Computed values

Calculations on WMo3S8 (Imm2) (+1% biaxial strain in the (010) plane) with PBE+D3(BJ) yield an atomic volume of 18 Å3/atom.
Calculations on Ba<sub>2</sub>ZrTiO<sub>6</sub> (Fm-3m) (+1.5% [110] uniaxial strain) with PBEsol yield an atomic volume of 14 Å3/atom.
With PBE+D3(BJ), we obtain for CdI2-type MgI<sub>2</sub> (-1% (0001) biaxial strain) an atomic volume of 33 Å3/atom. Experimentally, unstrained MgI2 (P-3m1) has a volume of 34.18 Å³/atom (150 K, diffraction).
Calculations on DyMn4Cu3O12 (Im-3) with PBE+U yield an atomic volume of 10 Å3/atom.
Calculations on Ni<sub>3</sub>Cu<sub>3</sub>Sn<sub>2</sub> (Pm) with WC yield an atomic volume of 13 Å3/atom.
With rev-vdW-DF2, we obtain for Pb<sub>4</sub>SSe<sub>3</sub> (Pmm2) an atomic volume of 29 Å3/atom.
With PET-OMAD-S (machine-learned potential), we obtain for SnMoO<sub>4</sub>F<sub>2</sub> (Pmmm) (2 GPa) an atomic volume of 15 Å3/atom.
Calculations on Bi2Sb (C2/m) (+1% uniaxial strain along [001]) with MACE-MPA-0 (machine-learned potential) yield an atomic volume of 35 Å3/atom.
With SevenNet-0 (machine-learned potential), we obtain for Bi2MnFeO6 (P4/mmm) (at 8 GPa) an atomic volume of 12 Å3/atom.
With SevenNet-l3i5+D3(BJ) (machine-learned potential), we obtain for LiCd<sub>5</sub>O<sub>3</sub>F<sub>5</sub> (R3m) (-0.5% (0001) biaxial strain) an atomic volume of 15 Å3/atom.
Calculations on K<sub>3</sub>RbNa<sub>4</sub>Se<sub>4</sub> (P-43m) with PBEsol yield an atomic volume of 32 Å3/atom.
With r²SCAN, we obtain for MgBi2 (P6/mmm) an atomic volume of 30 Å3/atom.
With PET-OMat-S+D3(BJ) (machine-learned potential), we obtain for Na2CaOF2 (P4/mmm) (+0.5% biaxial strain in the (001) plane) an atomic volume of 17 Å3/atom.
Calculations on PbSrSn<sub>2</sub>O<sub>6</sub> (P4mm) with PBE yield an atomic volume of 14 Å3/atom.
With r²SCAN, we obtain for Li<sub>3</sub>Al<sub>2</sub> (R-3m) (+3.6% (11-20) biaxial strain) an atomic volume of 17 Å3/atom.
Calculations on CuInSe<sub>2</sub> (P6<sub>3</sub>/mmc) with PBEsol+U yield an atomic volume of 26 Å3/atom. As measured, CuInSe2 (I-42d) has a volume of 24.29 Å³/atom (diffraction).